Task: estimate the MACE-MPA-0 (machine-learned potential) result for tetragonal B2 Hf1 Ta1 [P4/mmm] (at the lattice parameters of HfTaC₂) (remark: without LO-TO splitting).
Answer: highest zone-center phonon 671 cm-1

Task: estimate the PET-OMat-S (machine-learned potential) result for tetragonal C2 Hf1 Nb1 [P4/mmm] ((001) in-plane biaxial strain of +4.5%, no out-of-plane cell relaxation) (remark: without LO-TO splitting).
Answer: highest zone-center phonon 578 cm-1

Task: estimate the MACE-MPA-0 (machine-learned potential) result for AlP [Pa-3] (on the lattice of AlAs).
Answer: bulk modulus 50 GPa
Measurements on unstrained AlP (F-43m) find a bulk modulus of 95 GPa.

Q: What does CHGNet 0.3.0 (machine-learned potential) give for cubic Ge3 V1 [Pm3̄n] (+1.5% [111] uniaxial strain)?
A: The energy relative to the unstrained cell is -28.12 meV/atom and the uniaxial stress, positive in tension is -7.853 GPa.

Task: estimate the DFT (PBEsol) result for monoclinic ordered Ge₁.₅Si₁.₅N₄ [Pm] (shear strain of +4.5% between the [100] and [010] directions).
Answer: hole mass (harmonic mean over directions) 1.202 m_e, energy relative to the unstrained cell 5.353 meV/atom and shear stress 3.333 GPa

Q: What does CHGNet 0.3.0 (machine-learned potential) give for monoclinic Al1 F5 Ni1 [C2/m] (-0.8% (001) biaxial strain)?
A: The volume is 11.5 Å³/atom.

Task: estimate the SevenNet-l3i5 (machine-learned potential) result for rhombohedral Ge1 Mg2 O6 Ti1 [R3].
Answer: elastic constant C44 69.70 GPa, Poisson's ratio (Hill average) 0.292, longitudinal speed of sound in a polycrystal 7.976 km/s, transverse speed of sound in a polycrystal 4.323 km/s and elastic Debye temperature 659.4 K

Q: What does MACE-MPA-0 (machine-learned potential) give for hexagonal Cu3 Sn1 [P6₃/mmc] (+3% [11̄00] uniaxial strain)?
A: The energy relative to the unstrained cell is 2.888 meV/atom and the uniaxial stress, positive in tension is 2.026 GPa.

Q: What does rSCAN give for rhombohedral Fe1 Hf1 N1 O1 [R3m] (remark: doubtful: it includes the strain energy of another functional's geometry)?
A: The formation energy is -1.68 eV/atom.

Task: estimate the DFT (PBEsol) result for trigonal Al2 Cu1 [P3̄m1] (-2% (0001) biaxial strain).
Answer: volume 13.9 Å³/atom
When unstrained Al2 Cu1 (I4/mcm) is measured, the volume is 14.96 Å³/atom (diffraction).

Task: estimate the RPBE+SOC result for a free-standing 2D crystal of ordered Sn₀.₅Ge₀.₅Se₂.
Answer: computed smallest direct gap 0.417 eV

Task: estimate the DFT (PBE) result for trigonal ordered ZnSe₀.₅Te₀.₅ [P3m1] (-2.4% [0001] uniaxial strain).
Answer: hole mass (harmonic mean over directions) 0.244 m_e, energy relative to the unstrained cell 4.352 meV/atom and uniaxial stress, positive in tension -2.104 GPa

Q: What does DFT (PBE) give for a free-standing 2D crystal of GaS (gallium(II) sulfide) (at the lattice parameters of GaSe) (remark: without LO-TO splitting)?
A: The highest zone-center phonon is 315 cm-1.

Task: estimate the DFT (r2SCAN) result for tetragonal Al2 Ga1 In1 Sb4 [P4̄m2] (remark: without LO-TO splitting).
Answer: highest zone-center phonon 330 cm-1

Q: What does DFT (PBE) give for orthorhombic As1 In1 P1 Sb1 [Pmm2] (at the lattice parameters of InGaPAs)?
A: The mean distance to the nearest neighbour is 2.488 Å and the mean distance from the Sb site to its 4 nearest neighbours is 2.572 Å.

Task: estimate the PBE0@PBE result for tetragonal O6 Pb1 Sr1 Zr2 [I4̄2m] (+3% [100] uniaxial strain).
Answer: computed band gap 5.36 eV